| Crystal | Space group | Case | Theory | Remark | Result | lab value |
|---|---|---|---|---|---|---|
| epsilon-TiO | - | +0.75% (0001) biaxial strain | GFN1-xTB (tight binding) | - | N(E) within ~0.2 eV of EF 0.907 states/eV per atom; ΔE vs. the undeformed cell 1.558 meV per atom; mean in-plane stress (negative in compression) 2.682 GPa | - |
| HfFeBC | P4/nmm | - | PBEsol | not the ground state | N(E) within ~0.2 eV of EF 0.327 states/eV per atom; spin polarisation near the Fermi level -41.23 %; largest single-site spin moment (m_max) 1.375 μ_B; E_MCA (positive: easy axis, negative: easy plane) 0.046 meV per atom; magnetocrystalline anisotropy energy density (positive for an easy axis) 0.722 MJ/m³; orbital magnetic moment of the most magnetic element 0.045 μ_B | - |
| MoSi3C4 | Amm2 | at 6 GPa | BEEF-vdW | - | N(E) within ~0.2 eV of EF 0.293 states/eV per atom | - |
| Ir₄RhHf₅ | P4/mmm | keeping the Hf₅RhCo₄ lattice | PBEsol | - | N(E) within ~0.2 eV of EF 0.985 states/eV per atom | - |
| TiWBa₂O₆ | Fm3̄m | - | r²SCAN+rVV10 | - | N(E) within ~0.2 eV of EF 0.290 states/eV per atom | - |
| PtCu8 | I4/mmm | - | PBEsol | - | N(E) within ~0.2 eV of EF 0.298 states/eV per atom | - |
| D019 SnTi₃ | - | +0.75% axial strain in the [0001] direction | LDA | doubtful: the average over energy may be far from the value at the Fermi level itself, and can even change the other way | N(E) within ~0.2 eV of EF 1.141 states/eV per atom | - |
| CdNb₈ | I4/mmm | - | HSE06 | - | N(E) within ~0.2 eV of EF 0.858 states/eV per atom | - |
| D022 AlNi₃ | - | - | HSE06 | - | N(E) within ~0.2 eV of EF 0.457 states/eV per atom; ⟨vF⟩ 4.495 10⁵ m/s; arithmetic mean of the Voigt and Reuss shear moduli 67.93 GPa; polycrystalline Young's modulus (Hill) 182.4 GPa; ΔE relative to Pm3̄m 124.3 meV per atom; Poisson's ratio νH in the Hill approximation 0.343 | AlNi3 (L1_2, Pm-3m): shear modulus 77.3 GPa; AlNi3 (Pm-3m): Young's modulus 200 GPa; AlNi3 (cubic L12, Pm-3m): Poisson's ratio 0.305 (ceramic, 300 K) |
| Zr₂BC | Cmcm | keeping the Zr₂BN lattice | rev-vdW-DF2 | - | N(E) within ~0.2 eV of EF 0.353 states/eV per atom | - |
| ε-TaN | P6̄2m | +3% axial strain in the [11̄00] direction | TM | doubtful: the average over energy may be far from the value at the Fermi level itself, and can even change the other way | N(E) within ~0.2 eV of EF 0.101 states/eV per atom | - |
| Ga₄Co₃Pt | R3 | keeping the PtPd₃Ga₄ lattice | r²SCAN | - | N(E) within ~0.2 eV of EF 0.531 states/eV per atom; spin polarisation near the Fermi level -66.33 %; largest single-site spin moment (m_max) 1.424 μ_B | - |
| MnPt₆Cr | P4/mmm | - | PBEsol | - | N(E) within ~0.2 eV of EF 1.132 states/eV per atom; spin polarisation near the Fermi level 50.40 %; largest single-site spin moment (m_max) 3.714 μ_B; E_MCA (positive: easy axis, negative: easy plane) 0.024 meV per atom; magnetocrystalline anisotropy energy density (positive for an easy axis) 0.263 MJ/m³; orbital magnetic moment of the most magnetic element 0.058 μ_B | - |
| Al₂BeP₂ | P6₃/mmc | - | PBEsol | - | N(E) within ~0.2 eV of EF 0.097 states/eV per atom | - |
| Ga₄NAs₂P | R3m | at 2.5 GPa | LDA | - | N(E) within ~0.2 eV of EF 0.064 states/eV per atom | - |
| Ti₇Pt | Fm3̄m | - | r²SCAN | doubtful: the average over energy may be far from the value at the Fermi level itself, and can even change the other way | N(E) within ~0.2 eV of EF 1.565 states/eV per atom | - |